Computed values

[HSE06@PBE] antifluorite Li2O, ε_biax = +2.4% in the (111) plane: theoretical energy band gap = 6.54 eV; vs experiment: unstrained Li2O (Fm-3m): band gap = 8.0 eV (single crystal)
[HSE06@PBE] Cd2 Hg1 S3 in I-4m2: theoretical energy band gap = 1.43 eV
[LDA] K4SeS in P4/mmm: theoretical energy band gap = 2.16 eV
[LAK] B2 CoGa: theoretical energy band gap = 0.00 eV
[HSE06@PBE] NaCl-type KI, under 4 GPa: theoretical energy band gap = 5.35 eV; vs experiment: KI (Fm-3m) at ambient pressure: band gap = 6.3 eV (direct)
[HSE06@PBE] rocksalt LiCl in Fm-3m: theoretical energy band gap = 7.88 eV; vs experiment: band gap = 9.4 eV (rock salt, mostly low-temperature values)
[SCAN] C1 Lu3 Pb1 in Pm-3m: theoretical energy band gap = 0.00 eV
[PBE] rocksalt MgS, ε_biax = +1% in the (001) plane: theoretical energy band gap = 2.72 eV
[PBE0] LiC in Immm, +1.6% biaxial strain in the (001) plane, other dimensions held: theoretical energy band gap = 5.44 eV
[r2SCAN] PdAgSnSb in P3m1: theoretical energy band gap = 0.00 eV
[HSE06] Cd1 Li1 N1 in F-43m, at the lattice parameters of LiZnN: theoretical energy band gap = 0.91 eV
[PBE+SOC] zincblende CdSe, under 4.5 GPa: theoretical energy band gap = 0.62 eV; vs experiment: CdSe (zincblende, F-43m) at ambient pressure: band gap = 1.7 eV (300 K)
[LDA] zinc-blende ZnS in F-43m: theoretical energy band gap = 1.96 eV; vs experiment: band gap = 3.68 eV (zincblende, 300 K)
[HSE06] Au1 Cs1 in Pm-3m, ε_biax = -1% in the (001) plane: theoretical energy band gap = 0.98 eV; vs experiment: unstrained Au1 Cs1 (Pm-3m): optical gap = 2.6 eV (optical absorption)
[PBE0@PBE] rhombohedral LaAlO3: theoretical energy band gap = 6.63 eV; vs experiment: band gap = 5.6 eV (single crystal, optical measurement)
[GW (G0W0@PBEsol)] cubic Rb2Se, under 2 GPa: theoretical energy band gap = 3.55 eV
[LDA] rocksalt SrS, ε_biax = +4.5% in the (111) plane: theoretical energy band gap = 2.03 eV; vs experiment: unstrained SrS (Fm-3m): band gap = 4.1 eV (298 K)
[PBEsol] In1 Se1 in Fm-3m, at the lattice parameters of InTe: theoretical energy band gap = 0.00 eV; vs experiment: unstrained In1 Se1 (γ, R3m): band gap = 1.25 eV (single crystal, 298 K, PL peak energy, exfoliated multilayer flake about 20 nm thick, photoluminescence)
[GW (G0W0@PBE)] CaMg2As2 in P-3m1, +1.5% biaxial strain in the (0001) plane: theoretical energy band gap = 1.85 eV
[LDA] Ag4 Sc1 in I4/m: theoretical energy band gap = 0.00 eV
[HSE06] fluorite CaF2, ε_biax = -3% in the (001) plane: theoretical energy band gap = 9.60 eV; vs experiment: unstrained CaF2 (Fm-3m): optical gap = 11.11 eV (single crystal, synchrotron normal-incidence reflectance)
[r2SCAN] tetragonal PtS, -1.5% uniaxial deformation along [001]: theoretical energy band gap = 0.79 eV; vs experiment: unstrained PtS (P42/mmc): optical gap = 1.4 eV (at an unstated temperature, by diffuse reflectance)
[GW (G0W0@PBE)] 2H-SiC in P63mc: theoretical energy band gap = 3.13 eV; vs experiment: band gap = 3.2 eV (2H)
[r2SCAN] Cs2PtI6 in Fm-3m: theoretical energy band gap = 0.74 eV; vs experiment: band gap = 1.3 eV (powder, experimental gap)